Calculated properties

1. ScZrZn2 [Cmcm], (010) surface, 14.0 Å film: PBEsol density of electronic states g(E) within roughly 0.2 eV on either side of the Fermi level 0.913 states/eV per atom
2. BaZn2Sb2 [#129], (100) surface plane, 5.0 Å thick film: r2SCAN (remark: doubtful) density of electronic states g(E) within roughly 0.2 eV on either side of the Fermi level 0.355 states/eV per atom
3. Ti3NSe [#63], (110) surface plane, 6.1 Å thick film: PBEsol density of electronic states g(E) within roughly 0.2 eV on either side of the Fermi level 0.686 states/eV per atom
4. Ba2Au2SnAs [#187], (11-20) surface plane, 9.2 Å thick film: TM density of electronic states g(E) within roughly 0.2 eV on either side of the Fermi level 0.617 states/eV per atom
5. MgHf2Ni4Al [#164]: PBEsol density of electronic states g(E) within roughly 0.2 eV on either side of the Fermi level 0.639 states/eV per atom, G_H 60.96 GPa, Hill Young's modulus E_H 161.2 GPa, single-crystal elastic constant C11 232.9 GPa, single-crystal elastic constant C12 109.3 GPa, single-crystal elastic constant C13 110.5 GPa
6. Pd2Au2Al [#139], (101) surface plane, 8.6 Å thick film: HSE06 density of electronic states g(E) within roughly 0.2 eV on either side of the Fermi level 0.253 states/eV per atom
7. Sc3Co2Si4 [#12], (010) surface plane, 3.9 Å thick film: r2SCAN density of electronic states g(E) within roughly 0.2 eV on either side of the Fermi level 0.724 states/eV per atom
8. ZrNbSb [#62], (100) surface plane, 3.7 Å thick film: r2SCAN (remark: doubtful) density of electronic states g(E) within roughly 0.2 eV on either side of the Fermi level 0.829 states/eV per atom
9. RhPt5Pd4 [#123], (110) surface plane, 7.8 Å thick film: HSE06 density of electronic states g(E) within roughly 0.2 eV on either side of the Fermi level 1.022 states/eV per atom
10. LaN2 [#225], (110) surface plane, 4.1 Å thick film: MS-PBEl density of electronic states g(E) within roughly 0.2 eV on either side of the Fermi level 0.721 states/eV per atom
11. Rh5CuAl4 [P4/mmm], (110) surface, 6.3 Å film: HSE06 density of electronic states g(E) within roughly 0.2 eV on either side of the Fermi level 0.397 states/eV per atom
12. CrIr5 [Cmmm]: HSE06 density of electronic states g(E) within roughly 0.2 eV on either side of the Fermi level 0.528 states/eV per atom, DOS spin polarization near E_F 31.38 %, maximum atom-resolved spin moment 2.789 Bohr magnetons
13. YPt2Ge [Pnma], (001) surface, 8.3 Å film: BLYP (remark: doubtful) density of electronic states g(E) within roughly 0.2 eV on either side of the Fermi level 0.411 states/eV per atom
14. YRhGa [#62], (010) surface plane, 4.3 Å thick film: r2SCAN+SOC (remark: doubtful) density of electronic states g(E) within roughly 0.2 eV on either side of the Fermi level 0.771 states/eV per atom
15. Au2Sn3 [P63/mmc], (0001) surface, 13.1 Å film: HSE06 (remark: doubtful) density of electronic states g(E) within roughly 0.2 eV on either side of the Fermi level 0.474 states/eV per atom
16. HfZr3NbN5 [#107], (110) surface plane, 4.5 Å thick film: LDA density of electronic states g(E) within roughly 0.2 eV on either side of the Fermi level 0.492 states/eV per atom
17. Ni5Ge [#65], (010) surface plane, 20.7 Å thick film: PBEsol density of electronic states g(E) within roughly 0.2 eV on either side of the Fermi level 1.240 states/eV per atom, DOS spin polarization near E_F -33.69 %, maximum atom-resolved spin moment 0.268 Bohr magnetons
18. CrNi4 [#87]: v2-sregTM density of electronic states g(E) within roughly 0.2 eV on either side of the Fermi level 1.251 states/eV per atom
19. B1 neptunium monoselenide: LDA+SOC density of electronic states g(E) within roughly 0.2 eV on either side of the Fermi level 3.074 states/eV per atom, maximum atom-resolved spin moment 2.939 Bohr magnetons, maximum on-site orbital magnetic moment (absolute value) 3.112 Bohr magnetons; vs lab value: ordered moment = 1.3 μB (for Np)
20. PdGaO2 [R-3m]: LDA density of electronic states g(E) within roughly 0.2 eV on either side of the Fermi level 0.131 states/eV per atom
21. V3Cu2 [#139], (001) surface plane, 20.6 Å thick film: optB86b-vdW density of electronic states g(E) within roughly 0.2 eV on either side of the Fermi level 0.897 states/eV per atom
22. SrCa3Zn [#8], (010) surface plane, 6.2 Å thick film: AM05 density of electronic states g(E) within roughly 0.2 eV on either side of the Fermi level 1.029 states/eV per atom
23. TaMo2C [P63/mmc], (11-20) surface, 6.0 Å film: PBEsol (remark: doubtful: the cells may differ in a second way, such as a distortion that only some of them made, so their differences needn't come from the stated change) density of electronic states g(E) within roughly 0.2 eV on either side of the Fermi level 0.831 states/eV per atom
24. Sc3RhAl3Si2 [#189], (10-10) surface plane, 17.1 Å thick film: vdW-DF-cx density of electronic states g(E) within roughly 0.2 eV on either side of the Fermi level 0.379 states/eV per atom